compound	symmetry	system	theory	result	experiment
ordered InAs$_{0.75}$P$_{0.25}$	Pmm2	calcium interstitial defect (Ca$_\text{i}$)	r²SCAN+rVV10	effective volume of one added calcium atom 34.0 Å^3; net cell magnetic moment change ΔM for one added Ca atom 0.00 μ_B	-
Lu$_{2}$ScNi$_{9}$	R3m	-	r2SCAN	incompressibility 161 GPa	-
Cu3As	Pm-3m	(210) surface	r2SCAN	γ$_{surf}$ 0.84 J m-2	-
orthorhombic PdSi (011)	-	sites: 2	RPA, on RPBE's structures	RPA adsorption energy of CO -0.14 eV	-
Sr$_{24}$Ca$_{7}$CdO$_{32}$	R3m	spin-unpolarized	PBE0	density 4.78 g/cm³	-
Na$_{2}$CdGe$_{2}$Se$_{6}$	Cc	zinc interstitial defect (Zn$_\text{i}$)	r²SCAN+rVV10	voltage on addition of one Zn atom -0.04 V; effective volume of one added zinc atom 11.5 Å^3; net cell magnetic moment change ΔM for one added Zn atom 0.00 μ_B	-
Pt$_{5}$Cu	Cmmm	-	r2SCAN	total magnetic moment per atom 0.00 μB per atom	-
Hf$_{4}$BN$_{2}$	Cmcm	-	r2SCAN	mean atomic volume 13.6 A^3/atom	-
L12 Ni$_{3}$Ge	-	-	the RPA on the bulk modulus (on r²SCAN's orbitals)	bulk modulus in the random-phase approximation 197 GPa	-
BaIrO$_{3}$	C2/c	-	r2SCAN	site magnetic moment (max.) 0.64 μ_B; net magnetization 0.17 T; absolute spin polarisation at the Fermi level 76 %; energy by which FM order is favored over the best competing order 7 meV per magnetic atom	BaIrO3 (C2/m): net moment 0.006 μB/atom (a weak ferromagnet's, saturated only at 20 T, at 5 K)
Cr$_{3}$GaC$_{2}$	P6$_{3}$/mmc	-	r2SCAN	site magnetic moment (max.) 1.85 μ_B; net magnetization 0.41 T; absolute spin polarisation at the Fermi level 13 %; energy by which FM order is favored over the best competing order -36 meV per magnetic atom	-
Mg$_{2}$CdSeS$_{2}$	Cmc2$_{1}$	-	G0W0 with spin-orbit coupling	calculated band-gap energy 4.07 eV	-